Calculated properties

- Ru5Ge in Cmmm: PET-OMat-S (machine-learned potential) V/N 14 A^3/atom
- Ni6PtCoSi8 in #6: r2SCAN V/N 12 A^3/atom
- BeSnPbSe3 in #107: PET-OMAD-S (machine-learned potential) V/N 24 A^3/atom
- AlInTe2 in #8: PET-OMAD-S (machine-learned potential) V/N 29 A^3/atom
- CSi5 in #21, +4.5% biaxial strain in the (010) plane: r2SCAN V/N 17 A^3/atom
- Sn4InNi2Au in #164, -1% biaxial strain in the (11-20) plane: r2SCAN V/N 20 A^3/atom
- cubic CdCsCl3 in #221: LDA V/N 27 A^3/atom; vs measured: volume 28.12 Å³/atom (diffraction)
- Nb2Sr3O8 in #166: PBEsol V/N 15 A^3/atom
- Cd3PbSeTe3 in #25: HSE06 V/N 37 A^3/atom
- NiCoZr2 in #38, -2% uniaxial strain along [001]: PET-OMAD-S (machine-learned potential) V/N 16 A^3/atom
- NaKFrSb in #164: PET-MAD-S 1.6+D3(BJ) (machine-learned potential) V/N 42 A^3/atom
- m-Nb12O29, -0.8% biaxial strain in the (100) plane: PBEsol V/N 14 A^3/atom; vs measured: unstrained Nb12O29 (C2/m): volume 13.96 Å³/atom (diffraction)
- SnCdPb2Te4 in #22: PET-OMat-S (machine-learned potential) V/N 33 A^3/atom
- PtCoIr2 in #99, spins parallel: PBEsol V/N 13 A^3/atom
- ZnCd3S3Te in #156, at 4 GPa: PET-OMAD-S (machine-learned potential) V/N 24 A^3/atom
- Al2Ga3N3As2 in C2, +3% biaxial strain in the (001) plane: r2SCAN V/N 15 A^3/atom